compound; symmetry; case; expt.; method; remark; result
graphite (carbon); P6_3/mmc; neutral single vacancy (site 2 of 2), 36-atom supercell, elemental reference states; -; SCAN; doubtful: it includes the strain energy of another functional's geometry; formation energy 7.46 eV
L21 VCo2Sn; -; Ta-on-vanadium substitution, sublattice concentration 1/8; -; PW91; doubtful; "density of states within about 0.4 eV of the Fermi level 0.833 states/eV per atom; spin polarisation near the Fermi level 50.07 %"
orthorhombic GeS; Pnma; sheet, 2 layers; GeS (orthorhombic (GeS-type, Pnma)): ionisation energy 5.7 eV (photoemission); rev-vdW-DF2; -; ionization potential 5.10 eV
(10-10)-oriented TiReSi surface; P-62m; 7.8-Å-thick slab; -; PBEsol; -; work function 4.60 eV
SnHf2O6; C222; -; -; rSCAN; doubtful: it includes the strain energy of another functional's geometry; formation energy -2.84 eV/atom
Pt2Si; P31m; neutral Pt-on-Si antisite (site 2 of 2), 27-atom cell; -; PBEsol; -; "mean outward shift of the defect site's first shell of neighbours 0.109 Å; largest shift of a host atom 0.276 Å"
InGa3Al2N6; P3m1; neutral Li interstitial, 36-atom cell, from the pure elements; -; TPSS; doubtful: it includes the strain energy of another functional's geometry; formation energy 1.53 eV
GeSi3; R3m; neutral F interstitial, 28-atom cell, Ge-rich; -; LDA; doubtful: it includes the strain energy of another functional's geometry; formation energy -2.21 eV